Formula & Space group & Method & Shear modulus [GPa] & Young's modulus [GPa] & experiment \\
\hline
PrEr3S6 & P21/m & DFT-r2SCAN & 39 & 100 & - \\
TiCaTeO$_{6}$ & P2$_{1}$ & DFT-r2SCAN & 72.6 & 184 & - \\
Zn$_{2}$Cu$_{6}$Os$_{9}$NiH$_{2}$ & P3m1 & DFT-r2SCAN & 117 & 302 & - \\
PdSr$_{2}$ & R-3m & r2SCAN+rVV10 & 8 & 20 & - \\
Ti$_{4}$Na$_{2}$O$_{9}$ & P-3c1 & r2SCAN+rVV10 & 54 & 139 & - \\
AlMnCu$_{2}$ Heusler alloy & - & DFT-PBEsol & 50 & 135 & shear modulus = 50.9 GPa (300 K, Hill average of the elastic constants measured by Michelutti et al.), Young's modulus = 132.2 GPa (300 K, Hill average of the elastic constants measured by Michelutti et al.) \\
Bi$_{4}$LiNa$_{3}$Se$_{8}$ & R-3m & r2SCAN+rVV10 & 25 & 63 & - \\
InNi$_{7}$Ag$_{23}$KF$_{48}$ & P-1 & r2SCAN+U & 15 & 41 & - \\
TlScO$_{4}$H$_{2}$ & Pm & r2SCAN+rVV10 & 28 & 75 & - \\
Lu$_{2}$SeS$_{2}$ & C2/c & r2SCAN+rVV10 & 32 & 85 & - \\
WTa$_{7}$Gd$_{8}$O$_{32}$ & C2 & DFT-r2SCAN & 73 & 190 & - \\
AgCa$_{3}$Si$_{3}$ & Imm2 & DFT-r2SCAN & 33 & 84 & - \\
Be$_{3}$Zn$_{2}$Te$_{5}$ & P2$_{1}$ & DFT-r2SCAN & 34 & 85 & - \\
Ga$_{5}$NiSc & P4/mmm & DFT-r2SCAN & 48 & 124 & - \\
LaCaSb$_{2}$ & R-3m & DFT-r2SCAN & 13 & 36 & - \\
Pt$_{3}$CuO$_{4}$ & Pmmm & DFT-r2SCAN & 37 & 104 & - \\
Ti$_{12}$Zn$_{5}$LiO$_{30}$ & Cm & DFT-r2SCAN & 62 & 165 & - \\
Nb$_{2}$S$_{5}$ & P321 & r2SCAN+D4 & 5 & 14 & - \\
Hf$_{16}$Li$_{32}$AsN$_{31}$ & P3m1 & DFT-r2SCAN & 116 & 269 & - \\
Ta$_{2}$Mg$_{5}$Li$_{4}$O$_{12}$ & C2 & DFT-r2SCAN & 89 & 217 & - \\
NiCu$_{2}$Si & Cmce & DFT-r2SCAN & 57 & 153 & - \\
Hf$_{2}$Si$_{3}$ & P-4m2 & DFT-r2SCAN & 73 & 187 & - \\
PbCo$_{6}$Sc$_{12}$ & Im-3 & DFT-r2SCAN & 44 & 111 & - \\
Sn$_{4}$Zn$_{3}$CdN$_{8}$ & P-4 & DFT-r2SCAN & 62 & 164 & - \\
Al$_{10}$MgNa$_{2}$O$_{16}$F$_{2}$ & P3m1 & DFT-r2SCAN & 49 & 129 & - \\
(NH$_{4}$)$_{2}$C$_{4}$O$_{4}$ & C2/m & r2SCAN+rVV10 & 10 & 27 & - \\
Sn$_{5}$In$_{12}$Te$_{12}$ & I-43m & r2SCAN+rVV10 & 16 & 41 & - \\
In$_{5}$AgS$_{8}$ & F-43m & DFT-r2SCAN & 22 & 61 & - \\
PuGeO$_{4}$ & I4$_{1}$/a & r2SCAN+rVV10 & 76 & 203 & - \\
AlCo$_{16}$Nb$_{16}$Ge$_{12}$Si$_{3}$ & I-43m & DFT-r2SCAN & 105 & 268 & - \\
Au$_{8}$Sc$_{6}$LaBaGe$_{8}$ & P3 & DFT-r2SCAN & 41 & 107 & - \\
Ag$_{5}$Cu$_{2}$Pt & P4/mmm & DFT-r2SCAN & 43 & 117 & - \\